Computed values

Crystal  Space group  experimental value  Functional  Remark  Result
CoVO₃  P-1  -  r2SCAN+U  -  maximum on-site magnetic moment 2.53 μ_B; magnetization 0.00 T; ferromagnetic stabilization energy relative to the lowest competing magnetic order -24 meV per magnetic atom
ThFe₆Ni₆  P4/nmm  -  DFT (r2SCAN)  -  maximum on-site magnetic moment 2.92 μ_B; magnetization 1.39 T; magnitude of the spin polarisation P at the Fermi energy 50 %; ferromagnetic stabilization energy relative to the lowest competing magnetic order 77 meV per magnetic atom
SrReO₃  Pnma  -  DFT (r2SCAN)  -  maximum on-site magnetic moment 1.18 μ_B; magnetization 0.00 T; ferromagnetic stabilization energy relative to the lowest competing magnetic order -422 meV per magnetic atom
BaCrMoTe₄  Pnma  -  DFT (r2SCAN)  -  maximum on-site magnetic moment 3.27 μ_B; magnetization 0.00 T; ferromagnetic stabilization energy relative to the lowest competing magnetic order -6.1 meV per magnetic atom
CuTiO₃ (copper titanate)  Cc  -  r2SCAN+U  -  maximum on-site magnetic moment 0.70 μ_B; magnetization 0.00 T; ferromagnetic stabilization energy relative to the lowest competing magnetic order -3 meV per magnetic atom
Nb4Cr3Cu3  P4/mmm  -  DFT (r2SCAN)  the magnetic order is undecided  maximum on-site magnetic moment 2.29 μ_B; magnetization 0.21 T; magnitude of the spin polarisation P at the Fermi energy 12 %
bcc cobalt  -  Co (Im-3m): ordered moment = 1.7 μB (film, for Co); Co (bcc, Im-3m): saturation magnetisation = 0.901 T (1.1 nm film on GaAs(001))  DFT (r2SCAN)  -  maximum on-site magnetic moment 2.03 μ_B; magnetization 2.04 T; magnitude of the spin polarisation P at the Fermi energy 72 %; ferromagnetic stabilization energy relative to the lowest competing magnetic order 324 meV per magnetic atom
Mn3FeSi4  R3  -  DFT (r2SCAN)  -  maximum on-site magnetic moment 2.11 μ_B; magnetization 0.91 T; magnitude of the spin polarisation P at the Fermi energy 53 %; ferromagnetic stabilization energy relative to the lowest competing magnetic order 60 meV per magnetic atom